First-principles data

In experiments on HfSe2 (P-3m1), the smallest direct gap is 2.02 eV (1T, reflectivity). Calculations on 1T-HfSe2 [P-3m1] with LDA (VWN) yield a theoretical minimum vertical band gap of 1.252 eV.

Calculations on HfZrSi2O8 [I-4m2] (-3% biaxial strain in the (001) plane) with PBE0@PBE yield a theoretical minimum vertical band gap of 8.503 eV.

Calculations on KCaCO3F [#187] (-1% biaxial strain in the (0001) plane) with r2SCAN yield a theoretical minimum vertical band gap of 4.984 eV.

As measured, WO3 (P21/c) has a smallest direct gap of 3.5 eV (direct optical gap, photoelectrochemical). With PBE0@PBE, we obtain for WO3 [Cmcm] a theoretical minimum vertical band gap of 3.708 eV.